Calculated properties

Within LAK, Hf1 Si4 Ta1 Ti2 in Pmmm (remark: doubtful: it includes the strain energy of another functional's geometry) is found to have a formation enthalpy of -0.3 eV atom⁻¹.

La2 O8 P1 Ta1 in Cm was studied in MACE-MPA-0 (machine-learned potential) (remark: without LO-TO splitting), where its highest phonon wavenumber at q = 0 (without LO–TO splitting) equals 827 cm⁻¹.

Within GGA-PBE, rock-salt CrN in Fm-3m (-3% uniaxial strain along [111], other dimensions held) (remark: not the ground state) is found to have a mean nearest-neighbour distance of 2.055 Å, a minimum first-shell distance around N of 2.055 Å and a longest N–neighbour distance in the first coordination sphere of 2.055 Å.

ordered Ge0.5Si0.5C in P3m1 (+2.4% (11-20) biaxial strain) was studied in MACE-MPA-0 (machine-learned potential) (remark: without LO-TO splitting), where its highest phonon wavenumber at q = 0 (without LO–TO splitting) equals 709 cm⁻¹.

Within GGA-PBEsol, MgSc2Al in Fm-3m (remark: without LO-TO splitting) is found to have a highest phonon wavenumber at q = 0 (without LO–TO splitting) of 284 cm⁻¹.

Fe2 Mn1 Ni9 in P-3m1 was studied in MEAM (force field), where its volume equals 11 Å3/atom.

Cr in Im-3m was studied in RPBE, where its density of states within about 0.2 eV of the Fermi energy equals 0.670 states/eV per atom and its average vF equals 5.396 10⁵ m/s.

Na2 Nb1 O6 Ta1 in P4/m ((001) biaxial strain, ε∥ = +3%, ε⊥ = 0) was studied in HSE06@PBE, where its calculated energy band gap equals 3.7 eV.

Within GW (G₀W₀@PBE), theta-Al2O3 in C2/m is found to have a calculated energy band gap of 7.2 eV. Measurements on it find a band gap of 7.4 eV (θ).

Within PET-OMat-S (machine-learned potential), zinc-blende InBi is found to have a volume of 40 Å3/atom. When InBi (P4/nmm) is measured, the volume is 29.88 Å³/atom (diffraction).

ordered Si0.5Ge0.5 in P2/c (+3% (001) biaxial strain) was studied in GGA-PBE, where its lattice constant a equals 2.855 Å, its lattice constant b equals 7.333 Å, its cell length c equals 3.745 Å, its density equals 4.613 g/cm3, its mean nearest-neighbour distance equals 2.549 Å and its minimum first-shell distance around Si equals 2.475 Å.

Within GGA-PBE, L12 AuCu3 is found to have a formation enthalpy of -0.1 eV atom⁻¹. Measurements on AuCu3 (Pm-3m) find a formation enthalpy of -29 kJ/mol (320 K).

1T-HfS2 in P-3m1 (+1.5% (0001) biaxial strain) was studied in PBE+D3(BJ) (remark: without LO-TO splitting), where its highest phonon wavenumber at q = 0 (without LO–TO splitting) equals 325 cm⁻¹. Experiment gives unstrained HfS2 (P-3m1) a highest zone-centre phonon of 338 cm⁻¹ (Raman at room temperature).

Within LDA, hcp Ni in P63/mmc (remark: doubtful) is found to have an average vF of 2.085 10⁵ m/s.

Cd1 S1 Se1 Zn1 in R3m was studied in Stillinger-Weber (force field), where its volume equals 24 Å3/atom.

Within r2SCAN+rVV10, Mo1 Se3 Te1 W1 in P1 (+1% strain applied along the [001] axis) is found to have a me* of 0.63 m0.

Within GGA-PBE, Hg8 S3 Se2 Te3 in Pm (remark: doubtful) is found to have a formation enthalpy of -0.1 eV atom⁻¹.

SrTiNi2Bi2 in R3m was studied in MACE-MPA-0 (machine-learned potential), where its volume equals 23 Å3/atom.

Within HSE, Al2 Ba1 O6 Ti1 in P4/mmm (same cell size and shape as BaAl2ZrO6) is found to have a calculated minimum direct band gap of 1.643 eV.

Within GGA-PBEsol, a sheet of ZrAsBr (remark: doubtful) is found to have an electron affinity of 3.6 eV.

Within r²SCAN, zinc-blende CdTe in F-43m is found to have a formation enthalpy of -0.6 eV atom⁻¹. In experiments on it, the formation enthalpy is -24.3 kcal/mol (298 K).

SnSiGe2 in Cm was studied in GGA-PBEsol, where its formation enthalpy equals 0.1 eV atom⁻¹.

Within rev-vdW-DF2, Bi4 Ge1 Te7 in P-3m1 is found to have a volume of 33 Å3/atom.

ordered AlAs0.5Sb0.5 in Pmn21 (same cell size and shape as Ga2AsSb) was studied in r²SCAN, where its lowest q = 0 optical phonon frequency ν_opt (minus sign if imaginary) equals 65.12 cm⁻¹.